DFT results

Within r²SCAN, cubic CaF2 is found to have a mean atomic volume of 13.5 Å³ per atom. Experimentally, it has a volume of 13.59 Å³/atom (298 K, diffraction).